{"formula": "cubic BaCaO6SeSr", "sg": "F-43m", "xc": "DFT-HSE06", "ε_inf": 3.58, "refractive index (RI)": 1.89, "Δn": 0.000, "normal-incidence reflectance below the band gap": 0.095, "optical polarizability [Å³ per formula unit]": 14.7}
{"formula": "foordite (Nb2O6Sn)", "xc": "DFT-HSE06", "ε_inf": 5.73, "refractive index (RI)": 2.39, "Δn": 0.250, "normal-incidence reflectance below the band gap": 0.169, "optical polarizability [Å³ per formula unit]": 17.1}
{"formula": "orthorhombic Mg2SSe2Zn", "sg": "Cmc2_1", "xc": "DFT-r2SCAN", "ε_inf": 4.62, "ionic permittivity": 2.81, "refractive index (RI)": 2.15, "Δn": 0.026, "normal-incidence reflectance below the band gap": 0.133, "optical polarizability [Å³ per formula unit]": 18.7}
{"formula": "KSr4(BO3)3", "sg": "Ama2", "xc": "DFT-HSE06", "ε_inf": 2.85, "refractive index (RI)": 1.69, "Δn": 0.036, "normal-incidence reflectance below the band gap": 0.065, "optical polarizability [Å³ per formula unit]": 20.7}
{"formula": "NaMg2(SeO3)2(OH)", "sg": "Pnma", "xc": "DFT-HSE06", "ε_inf": 2.70, "refractive index (RI)": 1.64, "Δn": 0.054, "normal-incidence reflectance below the band gap": 0.059, "optical polarizability [Å³ per formula unit]": 14.3}
{"formula": "tetragonal CdMgS4Zn2", "sg": "I-42m", "xc": "DFT-r2SCAN", "ε_inf": 4.97, "ionic permittivity": 3.16, "refractive index (RI)": 2.23, "Δn": 0.005, "normal-incidence reflectance below the band gap": 0.145, "optical polarizability [Å³ per formula unit]": 23.6}
{"formula": "La6Al2GeS14", "sg": "P3", "xc": "DFT-r2SCAN", "ε_inf": 6.27, "ionic permittivity": 10.4, "refractive index (RI)": 2.50, "Δn": 0.045, "normal-incidence reflectance below the band gap": 0.184, "optical polarizability [Å³ per formula unit]": 82.8}
{"formula": "TeSe2", "sg": "R-3m", "xc": "DFT-HSE06", "ε_inf": 19.1, "refractive index (RI)": 4.37, "Δn": 1.717, "normal-incidence reflectance below the band gap": 0.394, "optical polarizability [Å³ per formula unit]": 17.2}
{"formula": "Zn4B6O13", "sg": "I-43m", "xc": "DFT-r2SCAN", "ε_inf": 3.11, "ionic permittivity": 4.22, "refractive index (RI)": 1.76, "Δn": 0.000, "normal-incidence reflectance below the band gap": 0.076, "optical polarizability [Å³ per formula unit]": 20.5, "experiment": "refractive index = 1.7464 (at 589 nm)"}
{"formula": "rhombohedral FeO6RhSr3", "sg": "R-3c", "xc": "r²SCAN+U and HSE06", "ε_inf": 4.50, "ionic permittivity": 9.56, "refractive index (RI)": 2.12, "Δn": 0.345, "normal-incidence reflectance below the band gap": 0.129, "optical polarizability [Å³ per formula unit]": 18.8}
{"formula": "monoclinic CoF5Sb", "sg": "C2/c", "xc": "r²SCAN+U and HSE06", "remark": "has imaginary modes", "ε_inf": 2.70, "refractive index (RI)": 1.64, "Δn": 0.115, "normal-incidence reflectance below the band gap": 0.059, "optical polarizability [Å³ per formula unit]": 8.11, "ω_LO,max [1/cm]": 586}
{"formula": "cubic Ga5O12Y3", "sg": "Ia-3d", "xc": "DFT-HSE06", "ε_inf": 3.66, "refractive index (RI)": 1.91, "Δn": 0.000, "normal-incidence reflectance below the band gap": 0.098, "optical polarizability [Å³ per formula unit]": 26.0, "experiment": "electronic permittivity = 3.72 (garnet), refractive index = 1.93 (single crystal, at 633 nm)"}
{"formula": "beta′-MoO3", "sg": "P21/c", "xc": "DFT-r2SCAN", "ε_inf": 5.48, "refractive index (RI)": 2.34, "Δn": 0.502, "normal-incidence reflectance below the band gap": 0.161, "optical polarizability [Å³ per formula unit]": 7.67, "ω_LO,max [1/cm]": 1013, "experiment": "MoO3 (Pnma): electronic permittivity = 5.7, refractive index = 2.3"}
{"formula": "orthorhombic HfO2", "sg": "Pbcn", "xc": "DFT-HSE06", "ε_inf": 4.12, "refractive index (RI)": 2.03, "Δn": 0.065, "normal-incidence reflectance below the band gap": 0.116, "optical polarizability [Å³ per formula unit]": 4.48, "experiment": "HfO2 (phase not stated): electronic permittivity = 4 (from refractive index squared), refractive index = 2.122 (at 589 nm)"}
{"formula": "rutile O2Sn", "sg": "P4_2/mnm", "xc": "DFT-r2SCAN", "ε_inf": 4.12, "ionic permittivity": 7.03, "refractive index (RI)": 2.03, "Δn": 0.086, "normal-incidence reflectance below the band gap": 0.115, "optical polarizability [Å³ per formula unit]": 4.41, "experiment": "electronic permittivity = 4.05 (average over crystal directions), refractive index = 1.997 (tetragonal, 293 K), size of the birefringence = 0.097 (cassiterite (rutile), at 589 nm)"}
{"formula": "monoclinic CaNb2O6", "sg": "C2/m", "xc": "DFT-HSE06", "ε_inf": 3.75, "refractive index (RI)": 1.94, "Δn": 0.186, "normal-incidence reflectance below the band gap": 0.102, "optical polarizability [Å³ per formula unit]": 14.2, "experiment": "CaNb2O6 (Pbcn): refractive index = 2.07 (along a, alpha index)"}